| compound | symmetry | case | theory | remark | result | experiment |
|---|---|---|---|---|---|---|
| Cd1 Mg4 Te5(11-20) | R3m, no. 160 | 4.6-Å-thick slab | DFT-r2SCAN | - | electron affinity 2.92 eV | - |
| Fe8 Ni1 Pd1 Pt4 | Amm2, no. 38 | - | r2SCAN-L | - | calculated band gap 0.00 eV | - |
| Pt | - | (10-10) film, around 10 angstroms thick, outermost platinum swapped out for rhodium | DFT-PBEsol | - | mean distance to the nearest neighbour 2.654 Å; height between the outermost atoms 6.897 Å; distance from a replaced site to the nearest atom of the rest of the film 2.654 Å | - |
| Heusler Co2MnGa | Fm-3m, no. 225 | - | MGGAC | - | density of states within about 0.4 eV of the Fermi level 0.849 states/eV per atom; spin polarisation near the Fermi level -7.77 %; largest spin moment on one atom 3.198 μB | ordered moment = 3 μB (L21, for Mn) |
| Br1 Eu2 H3(11-20) | P-3m1, no. 164 | 5.9-Å-thick slab | DFT-HSE06 | - | electron affinity 1.16 eV | - |
| Cd1 Ge1 N2(110) | I-42d, no. 122 | 5.2-Å-thick slab | DFT-r2SCAN | - | calculated smallest direct gap 1.383 eV | - |
| Rh1 Zr8 | I4/mmm, no. 139 | - | HSE12s | - | density of states within about 0.4 eV of the Fermi level 1.224 states/eV per atom | - |
| CaIr2Sn2 | P4/nmm | (110) surface, 6.5 Å film | HISS+SOC | - | work function 3.89 eV | - |
| Br3 Sn1 Tl1 | R3c, no. 161 | cadmium-for-thallium substitution (Cd(Tl)), substituted fraction x = 1/6 | SCAN+rVV10 | - | calculated widest gap near the Fermi level 1.514 eV; calculated gap between filled and empty levels 0.000 eV | - |
| Co2 Ni1 W1 | - | (100) film, t_film ≈ 9 Å, surface ∥ parent {110}_tet | GAM | - | work function 4.58 eV | - |
| NiV2O6 | Amm2 | Sn substituting for V (7-fold site), 1 in 8 | DFT-PBEsol | - | lattice constant a 5.173 Å; lattice constant b 5.282 Å; lattice constant c 9.180 Å; mean distance from the doped site to its nearest neighbour 1.858 Å; change in volume per atom -0.390 % | - |
| Zr3Nb3Sn2Pb | P-62m | - | PET-OMat-S (machine-learned potential) | - | energy of formation -0.15 eV per atom | - |
| Ir4 Ni5(100) | I4/mmm, no. 139 | 7.8-Å-thick slab | r2SCAN+rVV10 | - | calculated band gap 0.00 eV | - |
| Rh3NiGa2 | P-3m1 | (11-20) surface, 8.4 Å film | DFT-r2SCAN | - | net moment 0.31 μB per atom | - |
| Cr2 Ni13 | P-1, no. 2 | neutral vacancy on the nickel sublattice (V(Ni)) (site 7 of 7), cell size N_atoms = 30 | DFT-PBEsol | - | density of states within about 0.4 eV of the Fermi level 1.561 states/eV per atom; spin polarisation near the Fermi level 1.35 %; net spin moment of the cell 0.114 μB; largest spin moment on one atom 0.311 μB | - |
| Nb4 Ru5 Zn1(101) | P4/mmm, no. 123 | 12.3-Å-thick slab | DFT-PBEsol | - | calculated band gap 0.00 eV | - |
| Hf1 Nb2 Sn2 Zr1 | I4mm, no. 107 | - | DFT-PBEsol | - | density of states within about 0.4 eV of the Fermi level 0.574 states/eV per atom | - |
| CrCoIr2 | P4/mmm | - | DFT-r2SCAN | doubtful | density of states within about 0.4 eV of the Fermi level 0.848 states/eV per atom; spin polarisation near the Fermi level -30.51 %; shear modulus (Hill average) 140.8 GPa; Young's modulus (Hill average) 343.6 GPa; largest spin moment on one atom 2.752 μB; Poisson's ratio (Hill average) 0.220 | - |
| Ag1 Cl6 Cs2 Fe1 | Fm-3m, no. 225 | - | HSEsol | not the ground state | calculated band gap 1.85 eV | band gap = 1.6 eV (cubic double perovskite, UV-Vis diffuse reflectance) |
| Mo1 Sb1 Ti2(110) | P4/mmm, no. 123 | 4.8-Å-thick slab | DFT-PBEsol | - | surface energy 1.35 J/m² | - |
| CaY3Zr2N6 | C2/m | - | r2SCAN+rVV10+SOC | - | density of states within about 0.4 eV of the Fermi level 0.142 states/eV per atom | - |
| Re1 S4 Zr1 | - | neutral rhenium-on-zirconium antisite (Re(Zr)) in a sheet, supercell size: 36 atoms, reference: pure elements | DFT-PBEsol | - | defect formation energy 1.47 eV | - |
| Ir3 Ti5 | P63/mcm, no. 193 | neutral hydrogen interstitial defect (H(i)), cell size N_atoms = 32 | DFT-PBEsol | - | density of states within about 0.4 eV of the Fermi level 1.020 states/eV per atom | - |
| Al3 Mg3 Zn1 | P63/m, no. 176 | tin-for-aluminum substitution (Sn(Al)), substituted fraction x = 1/12 | PET-MAD-S 1.6 (machine-learned potential) | - | substitution energy 0.22 eV | - |